Computed values

Within DFT-PBEsol, TlInTe (Pnma) (on the lattice of AgTlTe) is found to have an electronic density of states near the Fermi level (within about 0.4 eV) of 0.213 states/eV per atom.
AlGa4InP6 (P3m1) was studied in PET-MAD-S 1.6 (machine-learned potential), where its volume per atom equals 21.2 Å^3/atom.
Measurements on unstrained InAs (F-43m) find a volume of 27.79 Å³/atom (diffraction). Within DFT-r2SCAN, rock-salt InAs (Fm-3m) (-0.8% biaxial strain in the (111) plane) is found to have a volume per atom of 22.8 Å^3/atom.
Within DFT-PBE, tetragonal strontium hafnate is found to have a CBM effective mass of 0.63 m_e.
ordered Mg0.5Zn0.5O (P3m1) was studied in PBE+D3, where its volume per atom equals 12.2 Å^3/atom.
Within DFT-PBEsol, Co3VSi8 (Cmmm) is found to have a volume per atom of 13.2 Å^3/atom.
AlInCu2O4 (Imm2) (-3% biaxial strain in the (100) plane) was studied in DFT-PBEsol (remark: doubtful), where its directional harmonic mean hole mass ⟨1/mh*⟩⁻¹ equals 2.569 m_e.
An isolated sheet of lead(II) oxide was studied in DFT (LDA), where its E_vac − E_VBM equals 5.18 eV.